First-principles data

LuCo4B [P6/mmm] by DFT (LDA) => net magnetic moment 0.5 μB/atom; vs lab value: saturation moment per atom = 0.357 μB
tetragonal Al2NiTi [I4/mmm], +1.5% uniaxial strain along [001] by BLYP => density of states within about 0.2 eV of the Fermi level 1.006 states/eV per atom, mean Fermi velocity 2.233 10⁵ m/s, spin polarisation near the Fermi level 17.02 %, largest spin moment on one atom 0.891 μB
cubic cobalt [Fm-3m] by AM05 => net magnetic moment 1.6 μB/atom; vs lab value: saturation moment per atom = 1.7 μB (fcc, approximate value)
NbP [I41md] by DFT (PBEsol) => bulk modulus 203 GPa; vs lab value: bulk modulus = 207 GPa (synchrotron XRD in a diamond anvil cell)